First-principles data

[PBE] hexagonal molybdenum phosphide, at 2.5 GPa: density of states within about 0.2 eV of the Fermi energy = 0.396 states/eV per atom, average vF = 6.121 10⁵ m/s
[MS2] ordered Cd3P1.5As0.5 (R-3m) (remark: doubtful): density of states within about 0.2 eV of the Fermi energy = 0.086 states/eV per atom
[rSCAN] Ir2PtNiSi4 (Pm), -1% equibiaxial strain in (100): density of states within about 0.2 eV of the Fermi energy = 0.229 states/eV per atom
[LDA] rock-salt zirconium nitride: density of states within about 0.2 eV of the Fermi energy = 0.317 states/eV per atom, average vF = 10.61 10⁵ m/s, modulus of rigidity (Hill average) = 172.8 GPa, Young's modulus E in the Hill approximation = 432.1 GPa, C11 = 628.5 GPa, C12 = 118.0 GPa [lab value: shear modulus 157 GPa (cubic rocksalt), Young's modulus 510 GPa (fcc), C11 471 GPa (295 K, neutron scattering), C12 88 GPa (rock salt)]
[LDA] ordered W0.5Mo0.5 (Cmmm), +1.5% [001] uniaxial strain: density of states within about 0.2 eV of the Fermi energy = 0.538 states/eV per atom, average vF = 8.063 10⁵ m/s
[PBE] Pd2Au3In2Ge3 (P2/m): density of states within about 0.2 eV of the Fermi energy = 0.390 states/eV per atom
[RPBE] MoPt2Ni2Si4 (P3m1): density of states within about 0.2 eV of the Fermi energy = 0.662 states/eV per atom
[PBEsol] NbW2CN2 (P3m1): density of states within about 0.2 eV of the Fermi energy = 0.321 states/eV per atom
[PBEsol] CoAgCu3 (I4mm), +1.6% biaxial strain in the (001) plane: density of states within about 0.2 eV of the Fermi energy = 0.726 states/eV per atom, spin polarization near EF = -62.24 %, maximum local spin moment = 1.534 μB, total energy per atom referenced to zero strain = 2.385 meV/atom, ⟨σ∥⟩ (tension positive) = 1.724 GPa
[LDA] HfZrSe2Te2 (Pm), -0.8% [001] uniaxial strain: density of states within about 0.2 eV of the Fermi energy = 0.222 states/eV per atom, total energy per atom referenced to zero strain = 0.566 meV/atom, tension-positive uniaxial stress = -0.747 GPa
[WC] Pt3Zn2Al (P4/mmm) (remark: doubtful: the k-mesh, or the interpolation on it, may be too coarse): density of states within about 0.2 eV of the Fermi energy = 0.235 states/eV per atom
[LDA+U] CuIn2SnO6 (P-6m2): density of states within about 0.2 eV of the Fermi energy = 0.132 states/eV per atom, maximum local spin moment = 0.687 μB
[SCAN] WSnC2 (P3m1): density of states within about 0.2 eV of the Fermi energy = 0.238 states/eV per atom, average vF = 5.541 10⁵ m/s
[PBE] Mn2AlAs3 (P-6m2), lattice fixed to that of Sc2AlAs3: density of states within about 0.2 eV of the Fermi energy = 0.572 states/eV per atom, spin polarization near EF = 6.74 %, maximum local spin moment = 3.590 μB
[PBEsol] Sn2Ge2SeS (P4mm) (remark: doubtful): density of states within about 0.2 eV of the Fermi energy = 0.300 states/eV per atom
[r2SCAN] Pb2ZnTe3 (P-3m1) (remark: doubtful): density of states within about 0.2 eV of the Fermi energy = 0.032 states/eV per atom